compound & symmetry & system & functional & remark & result & expt. \\
\hline
RbMg4Sb3 & P4/mmm & at 2 GPa & WC & - & computed band-gap energy 0.63 eV & - \\
TaRhBa2O6 & Fm-3m & - & TASK & - & computed minimum direct band gap 1.491 eV & - \\
Cu2ThK2S4 & C2/m & at 3 GPa & PBEsol & - & mean atomic volume 21.0 Å^3/atom & - \\
MgVO3 & Cmcm & +1.6% biaxial strain in the (100) plane & r2SCAN & - & mean atomic volume 14.2 Å^3/atom & unstrained MgVO3 (Cmmm): volume = 13.88 Å³/atom (diffraction) \\
Cr5Pt & Cmmm & - & PET-OMat-S (machine-learned potential) & - & mean atomic volume 12.9 Å^3/atom & - \\
InNbO4 & C2/m & - & r2SCAN & - & mean atomic volume 14.3 Å^3/atom & InNbO4 (P2/c): volume = 11.96 Å³/atom (diffraction) \\
PbAl4Co5 & P4/mmm & - & PBEsol+SOC & - & density of electronic states g(E) within roughly 0.2 eV on either side of the Fermi level 0.571 states/eV per atom & - \\
ordered KCsS0.5Se0.5 & P4mm & - & r2SCAN & doubtful & orientationally averaged effective hole mass (harmonic average) 2.164 m₀ & - \\
ordered Si0.25Ge0.75 & R3m & +3% isotropic strain within the (0001) plane & LDA & - & lowest zone-centre optic mode frequency (negative when imaginary) 53.19 cm-1 & - \\
MnP-type nickel monosilicide & Pnma & - & MACE-MPA-0 (machine-learned potential) & - & mean atomic volume 12.1 Å^3/atom & volume = 12.15 Å³/atom (diffraction) \\
Al2Ga5SbAs6 & R3m & - & PET-OMAD-S+D3(BJ) (machine-learned potential) & - & lowest zone-centre optic mode frequency (negative when imaginary) 30.39 cm-1 & - \\
Al2PtNi & I-4m2 & at the lattice parameters of NiCuAl2 & r2SCAN & - & average nearest-neighbor distance ⟨d_NN⟩ 2.538 angstrom; mean bond length between the Pt site and its 12 nearest neighbours 2.601 angstrom & - \\